{"compound": "orthorhombic cobalt monoboride", "space_group": "Pnma, No. 62", "system": "+3% biaxial strain in the (010) plane", "method": "HSE", "volume per atom [Å^3/atom]": 8, "observed": "unstrained CoB (Pnma): volume 7.86 Å³/atom (diffraction)"}
{"compound": "orthorhombic C2HfNbTa", "space_group": "Imm2, No. 44", "system": "+1% biaxial strain in the (001) plane", "method": "GGA-PBEsol", "volume per atom [Å^3/atom]": 14}
{"compound": "monoclinic zinc molybdate", "space_group": "P2_1/c, No. 14", "method": "r2SCAN+D3(BJ)-ATM", "volume per atom [Å^3/atom]": 26, "observed": "ZnMoO4 (P-1): volume 14.27 Å³/atom (diffraction)"}
{"compound": "rhombohedral BaNa4P2", "space_group": "R-3m, No. 166", "method": "WC", "volume per atom [Å^3/atom]": 25}
{"compound": "trigonal Cd3HgS2Te2", "space_group": "P3m1, No. 156", "system": "+2% uniaxial strain along [0001]", "method": "MACE-MPA-0 (machine-learned potential)", "volume per atom [Å^3/atom]": 32}
{"compound": "rhombohedral AuIr3Sr2", "space_group": "R-3m, No. 166", "method": "SG4", "volume per atom [Å^3/atom]": 19}
{"compound": "monoclinic KLiS2Sn", "space_group": "C2/m, No. 12", "system": "at 4 GPa", "method": "HSE", "volume per atom [Å^3/atom]": 23}
{"compound": "Rh2CuAl", "space_group": "P4/mmm", "method": "HSE", "volume per atom [Å^3/atom]": 13}
{"compound": "cubic Ge4Mn", "space_group": "Im-3m, No. 229", "method": "GGA-PBEsol", "volume per atom [Å^3/atom]": 18}
{"compound": "AgRbBi2S4", "space_group": "C2", "method": "PET-OMAD-S (machine-learned potential)", "volume per atom [Å^3/atom]": 29}
{"compound": "cubic Ba2IrO6Zn", "space_group": "Fm-3m, No. 225", "method": "HSE", "remark": "not the ground state", "volume per atom [Å^3/atom]": 13}
{"compound": "monoclinic CuGa2LiS3Se", "space_group": "Cm, No. 8", "method": "PET-OMat-S (machine-learned potential)", "volume per atom [Å^3/atom]": 20}
{"compound": "SrPdZnGa2", "space_group": "I-4m2", "method": "r²SCAN", "volume per atom [Å^3/atom]": 20}
{"compound": "triclinic Rb2Se3Si", "space_group": "P-1, No. 2", "method": "GGA-PBEsol", "volume per atom [Å^3/atom]": 33}
{"compound": "tetragonal C3Ge2Si5", "space_group": "I-4m2, No. 119", "method": "HISS", "volume per atom [Å^3/atom]": 14}
{"compound": "Sr3SSe2", "space_group": "P-3m1", "method": "HSE", "volume per atom [Å^3/atom]": 30}